Calculated properties

HISS run on CdI2-type SnSe₂, Hf incorporated on the Sn sublattice (Hf_Sn), 16.7% Hf finished: theoretical largest gap near E_F = 1.345 eV, theoretical energy separation between the highest filled and lowest empty states = 1.345 eV; vs lab value: undoped SnSe2 (1T layered hexagonal (trigonal), P-3m1): band gap = 1.0 eV (optical absorption)
HLE17 run on Al₄InAs₂Sb₃ (space group Cm), neutral Al vacancy (V_Al) (site 4 of 4), 30-atom cell finished: theoretical largest gap near E_F = 1.033 eV, theoretical energy separation between the highest filled and lowest empty states = 0.000 eV
r2SCAN+D3(BJ) run on La2W2O9 (space group P-1), Sc substituting for La (site 1 of 2), 1 in 4 finished: theoretical largest gap near E_F = 3.361 eV, theoretical energy separation between the highest filled and lowest empty states = 3.361 eV
DD-r2SCANH run on brownmillerite-type Al₂Ca₂O₅ finished: theoretical largest gap near E_F = 6.950 eV, theoretical energy separation between the highest filled and lowest empty states = 6.950 eV
HSE06 run on 4H-ZnS (space group P63mc), Te substituting for S (site 1 of 2), 1 in 16 finished: theoretical largest gap near E_F = 2.727 eV, theoretical energy separation between the highest filled and lowest empty states = 2.727 eV; vs lab value: undoped ZnS (4H, P63mc): band gap = 3.85 eV
HSE06 run on ScIn3S6 (space group R3), Ga substituting for In (site 1 of 3), 1 in 12 finished: theoretical largest gap near E_F = 2.319 eV, theoretical energy separation between the highest filled and lowest empty states = 2.319 eV
TASK run on In₅P₃AsSb (space group Cm), neutral O at an interstitial site (Oᵢ), 30-atom cell finished: theoretical largest gap near E_F = 1.001 eV, theoretical energy separation between the highest filled and lowest empty states = 1.001 eV
LDA run on Zn₄S₃Te (space group P4̄m2), neutral S vacancy (V_S) (site 2 of 2), 32-atom cell finished: theoretical largest gap near E_F = 1.202 eV, theoretical energy separation between the highest filled and lowest empty states = 1.202 eV
DD-RSH-CAM run on Al₄GaP₂As₃ (space group R3m) finished: theoretical largest gap near E_F = 2.276 eV, theoretical energy separation between the highest filled and lowest empty states = 2.276 eV
HSE06 run on ZnBaP₂O₇ (space group P1̄) finished: theoretical largest gap near E_F = 6.445 eV, theoretical energy separation between the highest filled and lowest empty states = 6.445 eV
SOGGA run on Ga3AlAs4 (space group P-4m2) finished: theoretical largest gap near E_F = 0.833 eV, theoretical energy separation between the highest filled and lowest empty states = 0.833 eV; vs lab value: Ga0.75Al0.25As (alloy, F-43m): band gap = 1.81 eV (film, 300 K, direct, reflectivity)
HSE06 run on AuBaSbTe₃ (space group P2₁/m) finished: theoretical largest gap near E_F = 0.736 eV, theoretical energy separation between the highest filled and lowest empty states = 0.736 eV